Simulation summary

At the B1WC level, HgPb3Se3Te (space group R3m) (at 6 GPa) shows an atomic volume of 24 Å³ per atom. According to r²SCAN, CsKZrF6 (space group P312) (-1.5% biaxial strain in the (10-10) plane) has an atomic volume of 23 Å³ per atom. At the PET-MAD-S 1.6 (machine-learned potential) level, ordered SrS₀.₂Se₀.₈ (space group No. 139) (at 1 GPa) shows an atomic volume of 30 Å³ per atom. Experimentally, Ti2Se (Pnnm) has a volume of 16.46 Å³/atom (diffraction). According to HSE, Ti₂Se (space group No. 194) has an atomic volume of 17 Å³ per atom. Experiment gives unstrained MnCaSi2O6 (C2/c) a volume of 11.65 Å³/atom (diffraction). According to r2SCAN+rVV10, MnCaSi₂O₆ (space group No. 148) (-2% [11-20] uniaxial strain) has an atomic volume of 12 Å³ per atom. At the SCAN level, Hg₂CaSr₃Ge₂ (space group No. 115) shows an atomic volume of 28 Å³ per atom. At the HSE level, InCu₄Lu (space group No. 216) ((001) biaxial strain, ε = +1.2%) shows an atomic volume of 16 Å³ per atom. At the GGA-PBEsol level, BiSnHf₂Sb₂ (space group No. 8) shows an atomic volume of 24 Å³ per atom. According to r²SCAN, CuNaS (space group No. 194) has an atomic volume of 18 Å³ per atom. According to vdW-DF2, Zr2N2Se (space group P-3m1) has an atomic volume of 17 Å³ per atom. According to GFN1-xTB (tight binding), B₂NP (space group No. 156) ((11-20) biaxial strain, ε = -1.5%) has an atomic volume of 9 Å³ per atom. According to LC-ωPBE, IrPbRbH₆ (space group No. 216) has an atomic volume of 13 Å³ per atom. At the r²SCAN level, In₂AsN (space group No. 123) (at 2 GPa) shows an atomic volume of 18 Å³ per atom. At the rev-vdW-DF2 level, Hf2Ge (space group I4/mcm) (+4.5% uniaxial strain along [100]) shows an atomic volume of 20 Å³ per atom. According to PET-MAD-S 1.6+D3(BJ) (machine-learned potential), SnZr₂S₅Te (space group No. 1) has an atomic volume of 25 Å³ per atom. According to SevenNet-l3i5 (machine-learned potential), AgPt₂Mg₃ (space group No. 123) has an atomic volume of 17 Å³ per atom.